DFT results

| Formula | Space group | expt. | Theory | Remark | Result |
|---|---|---|---|---|---|
| rhombohedral SnHfO₃ | R3̄, rhombohedral | - | G0W0 with the Bethe-Salpeter equation (from r2SCAN) | estimated for the indirect exciton, with the direct one at 4.65 eV | calculated optical band gap (G0W0-BSE) 3.50 eV |
| orthorhombic MgLi₂Br₄ | Fmmm, orthorhombic | - | G0W0 with the Bethe-Salpeter equation (from r2SCAN) | estimated for the indirect exciton, with the direct one at 5.91 eV | calculated optical band gap (G0W0-BSE) 5.81 eV |
| monoclinic In₂Mg₅Li₂O₉ | Cm, monoclinic | - | G0W0 with the Bethe-Salpeter equation (from r2SCAN) | estimated for the indirect exciton, with the direct one at 5.34 eV | calculated optical band gap (G0W0-BSE) 5.17 eV |
| tetragonal Na₃ON₃ | P4/mbm, tetragonal | - | G0W0 with the Bethe-Salpeter equation (from r2SCAN) | estimated for the indirect exciton, with the direct one at 3.41 eV | calculated optical band gap (G0W0-BSE) 3.27 eV |
| LaTiSbO6 | P312 | - | G0W0 with the Bethe-Salpeter equation (from r2SCAN) | estimated for the indirect exciton, with the direct one at 4.55 eV | calculated optical band gap (G0W0-BSE) 4.39 eV |
| tetragonal SnBaLi₂S₄ | I4̄2m, tetragonal | band gap = 3.07 eV (powder) | G0W0 with the Bethe-Salpeter equation (from r2SCAN) | - | calculated optical band gap (G0W0-BSE) 3.98 eV; lowest G₀W₀-BSE excitation energy at Q = 0 3.98 eV; calculated excitonic binding energy entering the optical bandgap 0.35 eV |
| HfV2MoO10 | Pmn21 | - | G0W0 with the Bethe-Salpeter equation (from r2SCAN) | estimated for the indirect exciton, with the direct one at 3.05 eV | calculated optical band gap (G0W0-BSE) 2.97 eV |
| Al4Sb3As | P-43m | - | G0W0 with the Wannier-Mott model (from r2SCAN) | estimated for the indirect exciton, with the direct one at 1.82 eV, and with the binding by the Wannier-Mott model | calculated optical band gap (G0W0-BSE) 1.69 eV |